Computed values

[G0W0 with the Bethe-Salpeter equation (from r²SCAN)] CsRbS (cesium rubidium sulfide) (F-43m) (remark: estimated for the indirect exciton, with the direct one at 3.46 eV): computed optical gap by G0W0 and the Bethe-Salpeter equation = 2.98 eV
[G0W0 with the Bethe-Salpeter equation (from r²SCAN)] inverse perovskite LiSrF3: computed optical gap by G0W0 and the Bethe-Salpeter equation = 10.86 eV, energy of the lowest direct exciton by G0W0 and the Bethe-Salpeter equation = 10.94 eV, computed binding energy of the exciton that the optical gap counts = 1.17 eV
[G0W0 with the Bethe-Salpeter equation (from r²SCAN)] Sc2(SO3)(SO4)2 (P-1): computed optical gap by G0W0 and the Bethe-Salpeter equation = 5.71 eV, energy of the lowest direct exciton by G0W0 and the Bethe-Salpeter equation = 5.74 eV, computed binding energy of the exciton that the optical gap counts = 1.70 eV
[G0W0 with the Bethe-Salpeter equation (from r²SCAN)] InAlCl4 (indium aluminum chloride) (P21/c): computed optical gap by G0W0 and the Bethe-Salpeter equation = 5.69 eV, energy of the lowest direct exciton by G0W0 and the Bethe-Salpeter equation = 5.73 eV, computed binding energy of the exciton that the optical gap counts = 0.79 eV
[G0W0 with the Bethe-Salpeter equation (from r²SCAN)] ScAl(SH)2S2 (P1) (remark: estimated for the indirect exciton, with the direct one at 3.74 eV): computed optical gap by G0W0 and the Bethe-Salpeter equation = 3.64 eV
[G0W0 with the Wannier-Mott model (from r²SCAN)] NaGaSeS (Cc) (remark: with the binding by the Wannier-Mott model): computed optical gap by G0W0 and the Bethe-Salpeter equation = 3.79 eV
[G0W0 with the Bethe-Salpeter equation (from r²SCAN)] Li2BeH4 (lithium beryllium hydride) (R-3): computed optical gap by G0W0 and the Bethe-Salpeter equation = 6.22 eV, energy of the lowest direct exciton by G0W0 and the Bethe-Salpeter equation = 6.30 eV, computed binding energy of the exciton that the optical gap counts = 1.47 eV
[G0W0 with the Bethe-Salpeter equation (from r²SCAN)] BeSO4 (P-43n): computed optical gap by G0W0 and the Bethe-Salpeter equation = 9.21 eV, energy of the lowest direct exciton by G0W0 and the Bethe-Salpeter equation = 9.21 eV, computed binding energy of the exciton that the optical gap counts = 1.50 eV
[G0W0 with the Bethe-Salpeter equation (from r²SCAN)] Na2SnO3 (sodium tin oxide) (C2/c): computed optical gap by G0W0 and the Bethe-Salpeter equation = 4.86 eV, energy of the lowest direct exciton by G0W0 and the Bethe-Salpeter equation = 4.92 eV, computed binding energy of the exciton that the optical gap counts = 0.51 eV; vs experiment: band gap = 4.2 eV (powder, diffuse reflectance at room temperature)
[G0W0 with the Bethe-Salpeter equation (from r²SCAN)] (H3O)K3(HSO4)4 (P1): computed optical gap by G0W0 and the Bethe-Salpeter equation = 8.36 eV, energy of the lowest direct exciton by G0W0 and the Bethe-Salpeter equation = 8.40 eV, computed binding energy of the exciton that the optical gap counts = 1.41 eV
[G0W0 with the Bethe-Salpeter equation (from r²SCAN)] α-HfNBr: computed optical gap by G0W0 and the Bethe-Salpeter equation = 3.18 eV, energy of the lowest direct exciton by G0W0 and the Bethe-Salpeter equation = 3.18 eV, computed binding energy of the exciton that the optical gap counts = 0.33 eV
[G0W0 with the Bethe-Salpeter equation (from r²SCAN)] SrB2O3F2 (P21) (remark: estimated for the indirect exciton, with the direct one at 10.43 eV): computed optical gap by G0W0 and the Bethe-Salpeter equation = 9.85 eV
[G0W0 with the Bethe-Salpeter equation (from r²SCAN)] K3Ta(O2)4 (I-42m) (remark: estimated for the indirect exciton, with the direct one at 4.01 eV): computed optical gap by G0W0 and the Bethe-Salpeter equation = 3.84 eV
[G0W0 with the Wannier-Mott model (from r²SCAN)] perovskite BaHfS3 (remark: with the binding by the Wannier-Mott model): computed optical gap by G0W0 and the Bethe-Salpeter equation = 2.39 eV
[G0W0 with the Bethe-Salpeter equation (from r²SCAN)] Cs2TlAlH6 (cesium thallium aluminum hydride) (Fm-3m) (remark: estimated for the indirect exciton, with the direct one at 3.22 eV): computed optical gap by G0W0 and the Bethe-Salpeter equation = 2.33 eV
[G0W0 with the Bethe-Salpeter equation (from r²SCAN)] RbBa2(N3)5 (P2/c): computed optical gap by G0W0 and the Bethe-Salpeter equation = 4.54 eV, energy of the lowest direct exciton by G0W0 and the Bethe-Salpeter equation = 4.62 eV, computed binding energy of the exciton that the optical gap counts = 2.40 eV